Task: estimate the GGA-PBEsol result for YCu<sub>2</sub>Al<sub>3</sub> (P6/mmm, hexagonal).
Answer: D(E) averaged from about 0.2 eV below to about 0.2 eV above E<sub>F</sub> 0.264 states/eV per atom, isotropic shear modulus μ (Hill approximation) 75.39 GPa, Young's modulus (Voigt–Reuss–Hill average) 183.3 GPa, C<sub>11</sub> 193.1 GPa, C<sub>12</sub> 52.16 GPa and C<sub>13</sub> 65.25 GPa

Task: estimate the r²SCAN+SOC result for L12 Fe<sub>3</sub>Ga (-2.25% strain along [111], no Poisson relaxation).
Answer: D(E) averaged from about 0.2 eV below to about 0.2 eV above E<sub>F</sub> 0.367 states/eV per atom, highest spin magnetic moment among all atomic sites 2.490 Bohr magnetons and maximum absolute site-resolved orbital moment m<sub>orb</sub> 0.045 Bohr magnetons
When unstrained Fe3Ga (Fm-3m) is measured, the ordered moment is 2.5 μB (for Fe).